| Compound | Symmetry | System | Functional | Remark | Formation energy from the elements [eV/atom] | experiment |
|---|---|---|---|---|---|---|
| rhombohedral CrLi2NaF6 | #148 | - | DFT-r2SCAN | - | -3.1 | - |
| trigonal Pt3VSe5Te3 | #156 | - | r2SCAN+rVV10 | - | -0.5 | - |
| tetragonal Ga4Cd3NiCa2 | #115 | - | MACE-MPA-0 (machine-learned potential) | - | -0.2 | - |
| tetragonal GaYO3 | #99 | - | RPA@r2SCAN | - | -2.9 | - |
| tetragonal ScBaGeF | #129 | - | DFT-r2SCAN | - | -2.1 | - |
| monoclinic TiAg2BaSSe3 | #8 | - | DFT-PBEsol | - | -0.9 | - |
| TaNbC2 | C2/m | - | PET-MAD-S 1.6 (machine-learned potential) | - | -0.7 | - |
| rhombohedral Ga3In5Sb4As4 | #160 | - | DFT-PBEsol | - | -0.1 | - |
| orthorhombic Ag2LiCl3 | #63 | - | DFT (LDA) | - | -1.0 | - |
| tetragonal Ni6CoZr | #123 | - | r2SCAN+rVV10 | - | -0.1 | - |
| monoclinic potassium tetrachloroaurate | #14 | - | optB88-vdW | - | -1.2 | formation enthalpy -609 kJ/mol (isoperibol solution calorimetry) |
| tetragonal Ag8Ta | #139 | - | LAK | doubtful: it includes the strain energy of another functional's geometry | 0.3 | - |
| tetragonal Ag4LaBa3 | #123 | - | OFR2 | doubtful: it includes the strain energy of another functional's geometry | -0.2 | - |
| tetragonal Mo3HfN2 | #99 | - | DFT-HSE06 | - | -0.7 | - |
| tetragonal dichromium nitride | #141 | - | r2SCAN+rVV10 | - | -0.2 | Cr2N (hexagonal, P-31m): formation enthalpy -125.5 kJ/mol (298 K) |
| trigonal Mn2PbF6 | #162 | ferromagnetic order | DFT-HSE06 | doubtful: it includes the strain energy of another functional's geometry | -2.7 | - |